dimorphite (As4S3) (Pnma); r²SCAN+D4; volume: 26.5 Å³ per atom [measured: volume = 26.08 Å³/atom (diffraction)]